| compound | space group | system | theory | remark | heat of formation [eV per atom] | experiment |
|---|---|---|---|---|---|---|
| wurtzite SiGe | P6$_3$mc, #186 | - | SCAN | doubtful: it includes the strain energy of another functional's geometry | 0.05 | - |
| Al$_4$B$_2$P$_5$N | P1, #1 | - | PET-MAD-S 1.6 (machine-learned potential) | - | -0.56 | - |
| TaZrN | P31m | - | TPSS | doubtful: it includes the strain energy of another functional's geometry | -1.13 | - |
| TaTiHf4Nb2Si8 | Cmmm | - | DFT (r2SCAN) | - | -0.39 | - |
| MgSn3O4 | Cm | - | r2SCAN+D3(BJ)-ATM | doubtful: it includes the strain energy of another functional's geometry | -1.52 | - |
| CoRh | P6$_3$/mmc, #194 | - | MACE-MPA-0 (machine-learned potential) | - | 0.06 | - |
| Zn$_3$Ti$_3$N | Fd$\bar{3}$m, #227 | - | DFT (r2SCAN) | doubtful: it includes the strain energy of another functional's geometry | -0.81 | - |
| Sb$_2$O$_5$ | Cmcm, #63 | - | SevenNet-0 (machine-learned potential) | - | -1.26 | Sb2O5 (C2/c): formation enthalpy -971.9 kJ/mol (298 K, Barin thermochemical tables) |
| AuRbI$_3$ | C2/m, #12 | - | DFT (r2SCAN) | - | -0.93 | - |
| CaZn2Sb2 | P-3m1 | - | optB86b-vdW | doubtful: it includes the strain energy of another functional's geometry | -0.45 | - |
| ZnCdSe2O6 | P21/c | - | SevenNet-0 (machine-learned potential) | - | -1.04 | - |
| WVO$_4$ | Pc, #7 | - | DFT (PBEsol) | doubtful: it includes the strain energy of another functional's geometry | -2.16 | - |
| AlB2-type TiB2 | P6/mmm | - | DFT (r2SCAN) | - | -1.12 | formation enthalpy -293.3 kJ/mol |
| WZrC$_2$ | P$\bar{6}$m2, #187 | - | MACE-MPA-0 (machine-learned potential) | - | -0.20 | - |
| As4P3I3 | Cm | - | RPBE+D3 | doubtful: it includes the strain energy of another functional's geometry | -0.03 | - |
| SiSn | P6$_3$mc, #186 | - | DFT (r2SCAN) | - | 0.16 | - |
| PdNaCsI$_2$Br$_4$ | I$\bar{4}$m2, #119 | - | PET-MAD-S 1.6 (machine-learned potential) | - | -1.08 | - |
| Bi$_2$Sb$_4$Te$_9$ | Cm, #8 | - | r2SCAN+D3(BJ) | - | -0.18 | - |
| half-Heusler ZnLiP | - | - | PET-OMAD-S (machine-learned potential) | - | -0.56 | - |
| GaAlAs2 | Cm | - | PBE+D3(BJ) | doubtful: it includes the strain energy of another functional's geometry | -0.35 | - |
| WSeTe | P6$_3$mc, #186 | 2D slab, 1L nanosheet | PET-OMAD-S+D3(BJ) (machine-learned potential) | - | -0.08 | - |
| Ni$_4$Hf$_4$Si$_3$Ge | P$\bar{4}$3m, #215 | - | MACE-MPA-0 (machine-learned potential) | - | -0.76 | - |
| 2H-PbI$_2$ | - | - | PBE+D3(BJ) | - | -0.95 | formation enthalpy -175.5 kJ/mol (standard enthalpy quoted from a thermochemical table) |
| Na$_4$K$_4$Si$_3$GeAs$_8$ | C2, #5 | - | PET-OMAD-S (machine-learned potential) | - | -0.36 | - |
| TaTiGe$_2$Si$_2$ | F222, #22 | - | DFT (r2SCAN) | - | -0.37 | - |
| CdZnBe$_{10}$O$_{12}$ | P1, #1 | - | optB88-vdW | doubtful: the cell isn't fully relaxed | -2.64 | - |
| YInZn2Si2N6 | P1 | - | PET-OMat-S (machine-learned potential) | - | -0.79 | - |
| Al$_2$PSb | Pm, #6 | - | PET-MAD-S 1.6 (machine-learned potential) | - | -0.43 | - |
| BiNaSeS | I4$_1$md, #109 | - | SevenNet-l3i5 (machine-learned potential) | - | -0.71 | - |
| Ge3N4 | P31c | - | SevenNet-l3i5+D3(BJ) (machine-learned potential) | - | -0.19 | Ge3N4 (phase not stated): formation enthalpy -68.2 kJ/mol (298 K) |
| NbScNa$_4$N$_4$ | P2/m, #10 | - | PET-OMat-S (machine-learned potential) | - | -0.56 | - |
| InP | P6$_3$/mmc, #194 | - | DFT (PBE) | - | 0.07 | InP (F-43m): formation enthalpy -88.7 kJ/mol (298 K) |